compound & symmetry & system & experiment & method & remark & result \\
\hline
K2TaNbO6 & R3m & -2.25% biaxial strain in the (0001) plane & - & rev-vdW-DF2 & - & atomic volume 12.7 Å³/atom \\
Sr$_{3}$CdF$_{8}$ & Pm$\bar{3}$m & - & - & PBE+D3 & - & E$_{f}$ -3.71 eV/atom \\
moschelite (HgI) & - & -0.75% uniaxial strain parallel to [100] & unstrained HgI (moschelite, I4/mmm): a = 4.92, c = 11.6 Å, density = 7.75 g/cm³ (X-ray density from cell) & r2SCAN+D3(BJ) & - & lattice parameter c 11.77 Å; volumetric mass density 7.579 g/cm^3; average nearest-neighbour interatomic distance 2.697 Å; min. Hg–1NN distance 2.626 Å; longest Hg–neighbour distance in the first coordination sphere 2.767 Å; mean ε$_{trans}$ 0.357 % \\
Al$_{3}$As$_{2}$Sb & I$\bar{4}$m2 & (001) in-plane biaxial strain of +1% & - & PBE & - & elastic strain energy 1.497 meV per atom; mean biaxial stress (tension positive) 0.924 GPa \\
HgZnSe$_{2}$ & P3m1 & - & - & Stillinger-Weber (force field) & - & elastic stiffness coefficient c$_{44}$ 18.33 GPa; ν$_{H}$ 0.328; longitudinal wave speed c$_{L}$ in a polycrystal 3.596 km/s; aggregate shear-wave velocity V$_{S}$ 1.819 km/s; Debye temperature (elastic) 206.9 K \\
CuInSe$_{2}$ & R3m & - & CuInSe2 (I-42d): highest zone-centre phonon = 212 cm⁻¹ (unpolarised far-infrared reflectivity) & PBEsol & without LO-TO splitting & highest-frequency Γ mode without LO–TO splitting 225 cm⁻¹ \\
In$_{3}$Al$_{2}$GaP$_{3}$As$_{3}$ & Cm & uniaxial ε_[001] = -3%, ε$_{⊥}$ = 0 & - & PBE & - & CBM effective mass 0.07 m0 \\
SnSSe & P-3m1 & - & - & PBE+D3(BJ) & - & atomic volume 23.9 Å³/atom \\
MoSe$_{2}$ & - & atomically thin sheet & - & r²SCAN & - & calculated minimum vertical band gap 1.510 eV \\
Ti$_{5}$CN$_{4}$ & R$\bar{3}$m & (0001) in-plane biaxial strain of -2% & - & PBEsol & - & average DOS within approximately ±0.2 eV of the Fermi level 0.366 states/eV per atom; elastic strain energy 14.66 meV per atom; mean biaxial stress (tension positive) -12.62 GPa \\
Hf$_{2}$WVO$_{8}$ & Cmmm & - & - & CHGNet 0.3.0 (machine-learned potential) & - & lowest ω$_{opt}$(Γ) (< 0 if imaginary) -181.7 cm⁻¹ \\
Hg$_{5}$SeTe$_{4}$ & R3m & - & - & PBEsol & - & volumetric mass density 7.876 g/cm^3; average nearest-neighbour interatomic distance 2.774 Å; cell length a 4.564 Å; lattice parameter c 55.84 Å; average distance from the Hg site to its 4 nearest neighbors 2.795 Å \\